DFT results

We ran r2SCAN+rVV10 on GeSbSe<sub>4</sub> (No. 2) and found that its calculated smallest direct band-gap energy E<sub>g</sub>,dir is 0.98 eV.
We ran PBEsol on CoNiPd<sub>4</sub>Si<sub>3</sub> (cobalt nickel palladium silicide) (No. 38) and found that its ΔH<sub>f</sub> is -0.61 eV per atom.
We ran r2SCAN with independent particles and G0W0's gap, at long wavelengths on SrHgSb2O7 (Imma) (gap: G0W0, wavelength: 589, thickness: 500) and found that its n(0) (IPA) is 1.94 and its independent-particle birefringence Δn in the long-wavelength limit is 0.053.
When NaCuMnGeO4 (I-4) (start: HSE06) is calculated with spin-polarised G0W0 from HSE06, the energy of the lowest unoccupied d state relative to the CBM (G0W0 on HSE06) is 3.67 eV.
We ran HSE06 on K<sub>4</sub>MnFe<sub>3</sub>O<sub>8</sub> (potassium manganese iron oxide) (No. 81) and found that its largest atom-resolved magnetic moment is 3.74 μB, its magnetic polarization J is 0.05 T and its FM stabilisation energy against the most favourable competing order is -227 meV per magnetic atom.
We ran r2SCAN on the (114) surface of CrRu<sub>4</sub>Ga<sub>3</sub> intermetallic (No. 139) and found that its E<sub>vac</sub> − E<sub>F</sub> is 4.68 eV.
When manganic fluoride (No. 148) is calculated with r2SCAN+U, the mean atomic volume is 13.4 Å3/atom. As measured, MnF3 (C2/c) has a volume of 12.55 Å³/atom (diffraction).
We ran r2SCAN on Mn<sub>8</sub>Si (manganese silicide) (No. 1) and found that its mean atomic volume is 13.5 Å3/atom.
When U<sub>2</sub>Co<sub>3</sub>Al intermetallic (No. 166) is calculated with r2SCAN, the ΔH<sub>f</sub> is -0.18 eV per atom.
We ran r2SCAN+U on FeScTaO<sub>5</sub> (iron scandium tantalum oxide) (No. 36) and found that its calculated energy gap is 2.31 eV.
We ran r2SCAN on Cr<sub>3</sub>Zn intermetallic (No. 223) and found that its largest atom-resolved magnetic moment is 2.98 μB, its magnetic polarization J is 0.00 T, its absolute DOS spin polarization at E<sub>F</sub> is 0.00 % and its FM stabilisation energy against the most favourable competing order is -349 meV per magnetic atom.
We ran r2SCAN on the (11-21) surface of Nb<sub>2</sub>W<sub>3</sub>Mo<sub>4</sub> intermetallic (No. 164) and found that its E<sub>vac</sub> − E<sub>F</sub> is 4.16 eV.
When Cu6WO6F6 (R-3) is calculated with r2SCAN, the magnetic moment per atom is 0.00 μ_B/atom.
We ran the RPA on a reaction (on r2SCAN's orbitals, with some energies from r2SCAN) on PbYF7 (P21) (reaction: cathode_Li) (remark: from its rivals) and found that its mean discharge potential against lithium with a lower cut-off of 1.5 V from the random-phase approximation (RPA) is 3.95 V.
We ran r2SCAN on Ag<sub>2</sub>AlSn<sub>3</sub>Ge<sub>3</sub> (silver aluminum tin germanide) (No. 51) (ISPIN = 1) and found that its mean atomic volume is 24.7 Å3/atom.
We ran r2SCAN on Gd2Zn2O5 (I-42d) and found that its mean atomic volume is 13.9 Å3/atom.
We ran r2SCAN+rVV10 on Cu<sub>2</sub>MnHfS<sub>4</sub> (copper manganese hafnium sulfide) (No. 7) and found that its calculated energy gap is 1.27 eV.
We ran r2SCAN+rVV10 on InC2 (P42/mmc) and found that its ΔH<sub>f</sub> is 1.07 eV per atom.
We ran r2SCAN+rVV10 on CuAuSe (copper gold selenide) (No. 11) and found that its magnetic moment per atom is 0.00 μ_B/atom.
We ran r2SCAN+U on SrCu2O3 (I41/amd) and found that its calculated energy gap is 1.63 eV.
When Ni<sub>4</sub>RhTaO<sub>8</sub> (nickel rhodium tantalum oxide) (No. 71) is calculated with r2SCAN+U, the largest atom-resolved magnetic moment is 1.68 μB, the magnetic polarization J is 0.00 T and the FM stabilisation energy against the most favourable competing order is -88 meV per magnetic atom.
When Cu<sub>3</sub>PdSbSe<sub>5</sub> (No. 19) is calculated with r2SCAN+rVV10, the magnetic moment per atom is 0.00 μ_B/atom.
We ran r2SCAN on Mn<sub>2</sub>GaC (manganese gallium carbide) (No. 194) and found that its magnetic moment per atom is 0.00 μ_B/atom.
When discandium trisulfide (No. 12) is calculated with r2SCAN+rVV10, the ΔH<sub>f</sub> is -2.21 eV per atom. As measured, Sc2S3 (Fddd) has a formation enthalpy of -1171.5 kJ/mol (298 K).